Simulation summary

HSE06 gives hexagonal ScC2 [P6/mmm] a volume of 8 Å³/atom.
PBEsol gives trigonal Al4In2P3As3 [P3m1] (+1% biaxial strain in the (0001) plane) a volume of 24 Å³/atom.
optB86b-vdW predicts that rhombohedral CeRbS2 [R-3m] (+2.4% uniaxial strain along [1-100]) has a volume of 29 Å³/atom. When unstrained CeRbS2 (R-3m) is measured, the volume is 29.77 Å³/atom (293 K, diffraction).
PBEsol predicts that tetragonal Ga2CdGeAs4 [I-42m] has a volume of 24 Å³/atom.
HSE06 gives tetragonal PdLa3Ba [I4mm] a volume of 40 Å³/atom.
MS-PBEl gives MgO2 [Pa-3] (-1% biaxial strain in the (001) plane) a volume of 10 Å³/atom.
r²SCAN+D3(BJ) predicts that rhombohedral MoS2 (-1% uniaxial strain along [1-100]) has a volume of 18 Å³/atom. When unstrained MoS2 (R3m) is measured, the volume is 17.68 Å³/atom (diffraction).
PBEsol predicts that cubic Ga4Mn [Im-3m] (+2% biaxial strain in the (111) plane) has a volume of 17 Å³/atom.
r2SCAN predicts that orthorhombic Zn4CdSe4Te [Imm2] (at 2 GPa) has a volume of 24 Å³/atom.
TM gives tetragonal Al4CoAg3 [P4/mmm] a volume of 15 Å³/atom.
HSE06 gives tetragonal HfPt2Ge2 [I4/mmm] a volume of 17 Å³/atom.
PBEsol predicts that InGa2P2As [P1] has a volume of 23 Å³/atom.
PET-OMat-S+D3(BJ) (machine-learned potential) gives tetragonal Zn3MnTe4 [P-42m] (-1.6% biaxial strain in the (110) plane) a volume of 28 Å³/atom.
BEEF-vdW gives trigonal Sc3AsS2 [P-3m1] a volume of 19 Å³/atom.
MACE-MPA-0+D3(BJ) (machine-learned potential) predicts that rhombohedral As4Se3 [R-3m] (at 1.5 GPa) has a volume of 22 Å³/atom.
HISS predicts that rhombohedral CuNiIrBa [R3m] has a volume of 21 Å³/atom.